First-principles data

## cubic MnSb<sub>3</sub> in Im-3
r2SCAN results
atomic volume: 27.9 Å^3/atom

## tetragonal Zn<sub>3</sub>As<sub>2</sub> in P4<sub>2</sub>/nmc
r2SCAN results
atomic volume: 20.3 Å^3/atom
expt.: volume = 20.33 Å³/atom (diffraction)